CsNbF6 (R-3): theory against experiment

Lattice constant a: calculated: PBEsol 7.974 Å; PBE 8.181 Å | measured: 7.866 Å (diffraction structure determination)
Volume: calculated: PBE0 20.22 Å³/atom; r2SCAN 18.09 Å³/atom; r2SCAN+rVV10 17.13 Å³/atom; PET-OMAD-S (machine-learned potential) 18.75 Å³/atom; PBEsol 18.67 Å³/atom; SevenNet-0+D3(BJ) (machine-learned potential) 18.41 Å³/atom; PBE 20.43 Å³/atom; optB88-vdW 17.57 Å³/atom; r2SCAN0 18.02 Å³/atom; PW91 19.28 Å³/atom; PET-MAD-S 1.6 (machine-learned potential) 18.16 Å³/atom | measured: 18.22 Å³/atom (diffraction)
Lattice constant c: calculated: PBEsol 8.136 Å | measured: 8.162 Å (diffraction structure determination)